{"compound": "GaBN2", "space_group": "R3m", "method": "DFT-r2SCAN", "CBM effective mass [m_e]": 0.42}
{"compound": "D03 GaMn3", "system": "at 1.5 GPa", "method": "DFT-r2SCAN", "remark": "doubtful: the cell isn't fully relaxed", "DOS within ~0.2 eV of E_F [states/eV per atom]": 0.786, "average Fermi velocity [10⁵ m/s]": 2.521, "spin polarisation near the Fermi level [%]": -25.06, "largest local magnetic moment (spin contribution) [μB]": 3.690, "expt.": "GaMn3 (I4/mmm) at ambient pressure: ordered moment 2 μB (powder, for Mn, neutron diffraction)"}
{"compound": "VMgBr6", "space_group": "R-3", "system": "(0001) in-plane biaxial strain of +3%", "method": "DFT-r2SCAN", "unit cell dimension a [Å]": 6.660, "unit-cell parameter c [Å]": 17.20, "ρ_calc [g cm⁻³]": 4.182, "mean nearest-neighbour (NN) spacing [Å]": 2.525, "shortest Mg nearest-neighbour distance [Å]": 2.695, "distance from magnesium to the furthest atom in its first coordination sphere [Å]": 2.695}
{"compound": "AlCo5IrMo", "space_group": "Amm2", "system": "(100) in-plane biaxial strain of -1%", "method": "GAM", "strain energy per atom [meV per atom]": 4.733, "average of the two in-plane principal stresses (tension taken as positive) [GPa]": -5.429}
{"compound": "ZnSnBi2", "space_group": "Pmmn", "system": "+1% uniaxial strain along [001]", "method": "DFT-HSE06", "calculated band gap E_g [eV]": 0.00}
{"compound": "K2YAsO4", "space_group": "P2/m", "method": "DFT-r2SCAN", "remark": "doubtful", "CBM effective mass [m_e]": 0.57}
{"compound": "Sn5Co4Fe", "space_group": "P4/mmm", "method": "DFT-r2SCAN", "magnetic moment [μ_B/atom]": 0.47}
{"compound": "Pd6NiCr", "space_group": "P4/mmm", "method": "DFT-r2SCAN", "remark": "not the ground state; doubtful: the run may have ended in a false, metastable or unconverged electronic or spin state", "magnetic moment [μ_B/atom]": 0.63}
{"compound": "Pt2TaS6", "space_group": "C2/m", "method": "TM", "calculated band gap E_g [eV]": 0.00}
{"compound": "AlInSc3N5", "space_group": "R3m", "system": "at 6 GPa", "method": "rev-vdW-DF2", "CBM effective mass [m_e]": 0.47}
{"compound": "WMo2V8Hf", "space_group": "P3m1", "system": "at 5 GPa", "method": "DFT-r2SCAN", "calculated band gap E_g [eV]": 0.00}
{"compound": "dibromogermane", "space_group": "C2/m", "method": "DFT (LDA)", "remark": "doubtful: it relaxed to a cell whose proportions differ from the given one's by over 8%", "volume [A^3/atom]": 20.9}
{"compound": "Hf2In2O7", "space_group": "C2/m", "method": "DFT-PBEsol", "volume [A^3/atom]": 14.9}
{"compound": "HfCaN2", "space_group": "Pmmn", "method": "DFT-PBEsol", "compression modulus [GPa]": 128}
{"compound": "1T-niobium disulfide", "system": "at 2 GPa", "method": "HSE06+D3(BJ)", "volume [A^3/atom]": 17.2}
{"compound": "GeIF3", "space_group": "Cmc21", "system": "at 3 GPa", "method": "rVV10", "volume [A^3/atom]": 18.7}